Simulation summary

rev-vdW-DF2 predicts that a sheet of NaSbSeTe (+2.4% uniaxial strain along a shortest lattice vector, other dimensions held) has a computed band-gap energy of 0.49 eV. vdW-DF-cx predicts that In₄AlGaAs₂Sb₄ (#8) has a computed band-gap energy of 0.00 eV. B3LYP gives ordered Ge₀.₃₇₅Si₀.₆₂₅ (#6) a computed band-gap energy of 1.77 eV. PBE predicts that CaMgPt₆O₈ (#200) (+2% biaxial strain in the (110) plane) has a computed band-gap energy of 0.00 eV. LDA gives HfSiC2 (P3m1) a computed band-gap energy of 0.70 eV. PBEsol gives Mg3Cd3SeTe5 (P3m1) (+3.6% biaxial strain in the (10-10) plane) a computed band-gap energy of 0.43 eV. GW (G₀W₀@PBE) gives cubic gallium mononitride a computed band-gap energy of 2.34 eV. In the lab, it shows a band gap of 3.3 eV (zincblende, low temperature). HSE06 gives In₂AsAlN₄ (#82) a computed band-gap energy of 0.91 eV. HSE06@PBE gives SnGeSi₂O₈ (#1) (+0.8% uniaxial strain along [001]) a computed band-gap energy of 4.78 eV. PBEsol predicts that ordered GaSb₀.₂₅As₀.₇₅ (#215) (-1.5% uniaxial strain along [110]) has a computed band-gap energy of 0.00 eV. Experiment gives GaSb0.25As0.75 (alloy, F-43m) a band gap of 1.08 eV (film, 300 K, photoemission). r2SCAN+D4 predicts that AgIn (P4/mmm) has a computed band-gap energy of 0.00 eV. PBE gives Ba₂ScTaO₆ (#123) a computed band-gap energy of 1.13 eV. As measured, Ba2ScTaO6 (Fm-3m) has a band gap of 4.66 eV (powder, diffuse reflectance). HSE06 predicts that a two-dimensional crystal of ordered Zr₀.₅Ti₀.₅S₃ (+1.5% biaxial strain in its plane) has a computed band-gap energy of 1.58 eV. B3PW91 gives HfSSe (P-3m1) (at 4 GPa) (remark: doubtful: the step to a band edge, which was taken from another method's bands, may not hold here) a computed band-gap energy of 1.01 eV. PBEsol gives MoSn₂ (#180) (+1.6% biaxial strain in the (0001) plane) a computed band-gap energy of 0.17 eV. HSE06 predicts that anatase titanium(IV) oxide (+4.5% shear strain between [110] and [001]) has a computed band-gap energy of 3.57 eV. Experiment gives unstrained TiO2 (anatase, I41/amd) a band gap of 3.2 eV. GW (G₀W₀@PBE) gives ordered AlP₀.₂₅Sb₀.₇₅ (#25) (+2% biaxial strain in the (001) plane) a computed band-gap energy of 1.14 eV. PBEsol gives a two-dimensional crystal of AlBAs₂ a computed band-gap energy of 1.44 eV. PBEsol predicts that Zr₂TiVSi₄ (#25) (at 12 GPa) has a computed band-gap energy of 0.00 eV. SCAN predicts that YScInN3 (I4mm) (-3% biaxial strain in the (100) plane, other dimensions held) has a computed band-gap energy of 0.92 eV. r2SCAN+D4 predicts that Al₄TeSe₂S (#156) (+1.5% shear strain between [1-100] and [11-20]) has a computed band-gap energy of 0.72 eV. GW (G₀W₀@PBE) gives Ca₂NH (dicalcium nitride hydride) (#164) (-3% uniaxial strain along [0001]) a computed band-gap energy of 2.28 eV. HSE06@PBE gives Mg3F2Br4 (I4/mmm) (-1.2% biaxial strain in the (001) plane) a computed band-gap energy of 4.58 eV. PBEsol gives InBNSb (#160) (on the lattice of InBNAs) a computed band-gap energy of 0.00 eV. revPBE predicts that L21 CuNi₂Sn has a computed band-gap energy of 0.00 eV. PBEsol gives Sc₂GaAl₃N₆ (#8) (+2% uniaxial strain along [001]) a computed band-gap energy of 3.09 eV. r2SCAN predicts that B2 MnZn (#221) (+1.6% biaxial strain in the (001) plane, other dimensions held) has a computed band-gap energy of 0.00 eV. GW (G₀W₀@PBEsol) gives MoSTe (#160) a computed band-gap energy of 0.66 eV. PBE gives Na₂IrO₃ (sodium iridate) (#12) (-4.5% biaxial strain in the (001) plane, other dimensions held) a computed band-gap energy of 0.00 eV. In experiments on unstrained Na2IrO3 (monoclinic layered honeycomb, C2/m), the band gap is 0.34 eV (single crystal, 130 K, angle-integrated photoemission with in-situ potassium deposition). r2SCAN gives ordered SnS₀.₃₇₅Se₀.₆₂₅ (#12) (on the lattice of Ge8S3Se5) a computed band-gap energy of 0.00 eV. optB88-vdW gives 2H-WSSe (#186) a computed band-gap energy of 0.84 eV. In experiments on WSSe (P3m1), the optical gap is 1.84 eV (film, 1 layer, photoluminescence band centre). r2SCAN predicts that Mg₂AgPt (#225) (at 8 GPa) has a computed band-gap energy of 0.00 eV.